First-principles data

| formula | symmetry | system | theory | remark | result | experimental value |
|---|---|---|---|---|---|---|
| AuSe (gold monoselenide) | P6_3/mmc, hexagonal | - | LDA | doubtful: it includes the strain energy of another functional's geometry | energy relative to the C2/m (form 1) structure 176.3 meV/atom | - |
| GaS | - | sheet | PET-MAD-S 1.6 (machine-learned potential) | - | lowest optical phonon at the zone centre (negative if imaginary) 69.57 cm⁻¹ | - |
| ZnSiSb2 | P3m1, trigonal | - | PBE | - | lattice constant a 4.318 Å; lattice constant c 7.093 Å; density 4.886 g/cm³; mean distance to the nearest neighbour 2.617 Å | - |
| As2Se3 (arsenic selenide) | R-3m, rhombohedral | - | PBE+D3(BJ) | - | lowest optical phonon at the zone centre (negative if imaginary) 67.57 cm⁻¹ | - |
| hexagonal gallium phosphide | - | ε_biax = -2% in the (10-10) plane | PBEsol | - | lowest optical phonon at the zone centre (negative if imaginary) 68.39 cm⁻¹ | - |
| In5NP2As2 | R3m, rhombohedral | - | GFN1-xTB (tight binding) | - | volume 25.0 Å³ per atom | - |
| TiSe2 | P42/nmc | - | PBE | doubtful | density of states within about 0.2 eV of the Fermi level 0.256 states/eV per atom | - |
| Cu6GaBi | P-6m2, hexagonal | (0001) biaxial strain, ε_∥ = +1%, ε_⊥ = 0 | PBE | - | density of states within about 0.2 eV of the Fermi level 0.311 states/eV per atom; mean in-plane stress, positive in tension 1.799 GPa | - |
| Rh2CdSn | Fm-3m, cubic | - | PBE | - | density of states within about 0.2 eV of the Fermi level 0.638 states/eV per atom; mean Fermi velocity 3.704 10⁵ m/s | - |
| HfVAlC | P-6m2, hexagonal | P3m1 site ordering, fraction of unlike pairs = 0% | PBE | - | formation energy -0.54 eV per atom | - |
| PtPdS4 | - | freestanding sheet | PBE0@PBE | - | theoretical band gap 2.46 eV | - |
| NbTa2ReSe8 | P3m1, trigonal | - | rev-vdW-DF2 | - | volume 21.6 Å³ per atom | - |
| In5Ga3S8 | C2 | - | PBEsol | doubtful | mean electron effective mass 0.31 electron masses | - |
| Pt2Pd3RuSi3 | Pm, monoclinic | -0.75% axial strain in the [100] direction | PBEsol | - | volume 14.1 Å³ per atom | - |
| WC3O8 | C2, monoclinic | - | PBE | - | volume 9.7 Å³ per atom | - |
| high quartz (silica) | - | - | PBEsol | - | lattice constant a 5.083 Å; lattice constant c 5.563 Å; density 2.404 g/cm³; mean distance to the nearest neighbour 1.617 Å; shortest distance from O to its first shell of neighbours 1.617 Å; longest distance from O to its first shell of neighbours 1.617 Å | a = 5.01, c = 5.446 Å (β-quartz), density = 2.53 g/cm³ (β-quartz, high-temperature form) |
| Ti3NbSi8 | Amm2, orthorhombic | - | SevenNet-0 (machine-learned potential) | - | shear modulus (Hill average) 42.88 GPa; Young's modulus (Hill average) 116.4 GPa; Poisson's ratio (Hill average) 0.357; longitudinal speed of sound in a polycrystal 6.634 km/s; transverse speed of sound in a polycrystal 3.131 km/s; elastic Debye temperature 429.3 K | - |
| LiCaGaP2 | I-4m2, tetragonal | - | PET-OMat-S (machine-learned potential) | - | formation energy -0.72 eV per atom | - |
| MgInTe2I | P2/m, monoclinic | in the unit cell of MgInSe2I | PBEsol | - | mean distance to the nearest neighbour 2.747 Å; mean distance from the Te site to its 3 nearest neighbours 2.765 Å | - |
| BaMnSb2 | I4/mmm, tetragonal | ε_biax = +3% in the (001) plane | MACE-MPA-0 (machine-learned potential) | - | volume 31.7 Å³ per atom | unstrained BaMnSb2 (I4/mmm): volume = 31.22 Å³/atom (diffraction) |
| 3R-gallium selenide | - | - | HSE06@PBE | doubtful: the step to a band edge, which was taken from another method's bands, may not hold here | theoretical smallest direct gap 1.372 eV | band gap = 2.0 eV |
| CsCl-type LiAg | - | +1% axial strain in the [110] direction | PET-OMat-S (machine-learned potential) | - | lowest optical phonon at the zone centre (negative if imaginary) 303.1 cm⁻¹ | - |
| Ba2Fe4S3Se3 | Amm2, orthorhombic | - | SevenNet-l3i5 (machine-learned potential) | - | shear modulus (Hill average) 13.34 GPa; Young's modulus (Hill average) 36.41 GPa; Poisson's ratio (Hill average) 0.365; longitudinal speed of sound in a polycrystal 3.423 km/s; transverse speed of sound in a polycrystal 1.580 km/s; elastic Debye temperature 190.5 K | - |
| ordered Sn0.125Si0.375Ge0.5 | Amm2, orthorhombic | ε_biax = +1.2% in the (010) plane | MACE-MPA-0 (machine-learned potential) | - | volume 23.7 Å³ per atom | - |
| rutile NbO2 | P42/mnm | - | PBEsol | - | volume 11.7 Å³ per atom | NbO2 (I41/a): volume = 11.68 Å³/atom (diffraction) |
| In2Ga2P3Sb | Pm | on the lattice of In2Ga2As3Sb | PBEsol | doubtful | density of states within about 0.2 eV of the Fermi level 0.020 states/eV per atom | - |
| ordered Ga0.8In0.2N | R-3m, rhombohedral | - | r²SCAN | - | density 7.651 g/cm³; mean distance to the nearest neighbour 2.143 Å; lattice constant a 3.050 Å; lattice constant c 37.49 Å; mean distance from the Ga site to its 6 nearest neighbours 2.133 Å | - |
| Y2Pt8GaAl | Cmmm, orthorhombic | - | PET-OMat-S (machine-learned potential) | - | bulk modulus 161 GPa | - |
| 1T-Li2MnO2 | - | +1.5% axial strain in the [0001] direction | PBEsol | - | volume 9.2 Å³ per atom | unstrained Li2MnO2 (P-3m1): volume = 9.38 Å³/atom (diffraction) |
| YPbPS | P4/mmm, tetragonal | ε_biax = -3% in the (001) plane | PW91 | doubtful | density of states within about 0.2 eV of the Fermi level 0.044 states/eV per atom | - |
| spinel titanium disulfide | - | under 6 GPa | GFN1-xTB (tight binding) | - | lowest optical phonon at the zone centre (negative if imaginary) 66.73 cm⁻¹ | - |
| ordered W0.5Mo0.5O3 | - | freestanding sheet, in-plane ε_xx = ε_yy = -1.5% | HSE06 | - | theoretical smallest direct gap 1.990 eV | - |